First-principles data

| crystal | symmetry | system | observed | method | remark | result |
|---|---|---|---|---|---|---|
| yttrium indium aluminum nitride (YIn$_{2}$AlN$_{4}$) | Pm | - | - | GGA-PBE | doubtful: it includes the strain energy of another functional's geometry | formation energy -0.58 eV per atom |
| zirconium germanate | I-4m2 | - | - | GW (G0W0 from PBE) | - | calculated lowest direct bandgap 5.241 eV |
| tantalum molybdenum nitride (TaMoN$_{2}$) | P6$_{3}$/mmc | (10-10) in-plane biaxial strain of +1.5% | - | MACE-MPA-0 (machine-learned potential) | - | volume 10.8 Å^3/atom |
| ordered LiTa$_{0.5}$Nb$_{0.5}$O$_{3}$ | R3 | (0001) in-plane biaxial strain of -1% | - | GGA-PBEsol | - | perpendicular strain ε$_{⊥}$ along the (0001) normal 0.625 % |
| hcp iron | - | under uniaxial strain of +1.5% in the [11-20] direction | - | GGA-PBE | doubtful | ⟨ε$_{⊥}$⟩ -0.327 % |
| TiSiC$_{2}$ | P6$_{3}$mc | - | - | PET-MAD-S 1.6 (machine-learned potential) | - | lowest zone-center optical phonon frequency (negative if imaginary) 121.4 1/cm |
| intermetallic MgAg$_{2}$ | Cmcm | - | - | PBE+D3(BJ) | - | density of states within about 0.2 eV of the Fermi energy 0.323 states/eV per atom |
| intermetallic Fe$_{2}$Pt$_{3}$Co$_{3}$ | P4mm | - | - | r2SCAN meta-GGA | - | net magnetic moment μ 1.56 μB per atom |
| WMoN2 | P-6m2 | P-6m2 order with 25% unlike pairs | - | GGA-PBE | - | volume 10.3 Å^3/atom |
| yttrium scandium aluminum nitride (YSc$_{2}$AlN$_{4}$) | I-4m2 | (001) in-plane biaxial strain of +0.75% | - | GGA-PBEsol | - | strain energy per atom 1.484 meV per atom; average in-plane stress (tensile positive) 2.902 GPa |
| 2H-ScCuO2 | P63/mmc | at 3 GPa | ScCuO2 (phase not stated) at ambient pressure: band gap 3.5 eV | GW (G0W0 from PBE) | - | calculated band gap 3.49 eV |
| lead aluminum titanium oxide (PbAl$_{2}$TiO$_{6}$) | R32 | - | - | r2SCAN meta-GGA | - | hole effective mass m$_{h}$* harmonically averaged over directions 1.671 m0 |
| lithium hexachloroniobate | - | 2D sheet | - | GGA-PBEsol | - | hole effective mass m$_{h}$* harmonically averaged over directions 1.996 m0 |
| BiSbSeTe$_{2}$ | R3m | 3 GPa | - | PBE+D3(BJ) | - | lattice parameter a 4.171 angstrom; cell parameter along the c axis 28.73 angstrom; D$_{calc}$ 7.651 g cm⁻³; average distance from each atom to its closest neighbor 2.984 angstrom; shortest Sb–X distance (X in the first shell) 2.962 angstrom; longest Sb–neighbour distance in the first coordination sphere 2.962 angstrom |
| SbVN$_{2}$Cl$_{2}$ | - | 2D sheet, biaxially strained in plane by -0.8% | - | DFT-LDA | - | density of states within about 0.2 eV of the Fermi energy 0.387 states/eV per atom |
| ordered In$_{0.5}$Ga$_{0.5}$Se | - | 2D sheet, at the lattice parameters of InGaS$_{2}$ | - | GLLB-SC | - | hole effective mass m$_{h}$* harmonically averaged over directions 0.304 m0 |
| intermetallic MnFeCo$_{2}$ | P4/mmm | - | - | MEAM (force field) | - | second-order elastic constant C$_{44}$ 122.9 GPa; polycrystalline Poisson's ratio ν (Hill average) 0.367 |
| GaInBSb$_{3}$ | Imm2 | - | - | GGA-PBEsol | doubtful | density of states within about 0.2 eV of the Fermi energy 0.087 states/eV per atom |
| sodium silver chloride (NaAgCl$_{2}$) | Amm2 | - | - | PBE+D4 | doubtful: it includes the strain energy of another functional's geometry | formation energy -1.17 eV per atom |
| Ga4AlPAs4 | Cm | +0.75% biaxial strain in the (001) plane | - | PET-OMat-S+D3(BJ) (machine-learned potential) | - | volume 22.5 Å^3/atom |
| intermetallic TaCo$_{3}$ | R-3m | - | a = 5.186, c = 18.87 Å (diffraction); TaCo3 (α, Cu3Au type, Pm-3m): density 12.25 g/cm³ (X-ray density, metastable phase, X-ray diffraction) | GGA-PBEsol | - | lattice parameter a 5.090 angstrom; cell parameter along the c axis 18.50 angstrom; D$_{calc}$ 12.88 g cm⁻³; average distance from each atom to its closest neighbor 2.457 angstrom; shortest Ta–X distance (X in the first shell) 2.538 angstrom; longest Ta–neighbour distance in the first coordination sphere 2.582 angstrom |
| CuZnSe2 | R3m | -2% biaxial strain in the (0001) plane | - | PET-OMat-S (machine-learned potential) | - | volume 21.7 Å^3/atom |
| ordered W$_{0.25}$Mo$_{0.75}$S$_{2}$ | Imm2 | (010) in-plane biaxial strain of -1.5% | - | PBE+D3(BJ) | - | lattice parameter a 3.103 angstrom; b-axis length 24.29 angstrom; cell parameter along the c axis 5.374 angstrom; D$_{calc}$ 5.971 g cm⁻³; average distance from each atom to its closest neighbor 2.391 angstrom; shortest Mo–X distance (X in the first shell) 2.389 angstrom |
| tin zirconium bismuth bromide (SnZrBi$_{2}$Br$_{2}$) | - | 2D sheet | - | GGA-PBEsol | doubtful | density of states within about 0.2 eV of the Fermi energy 0.464 states/eV per atom |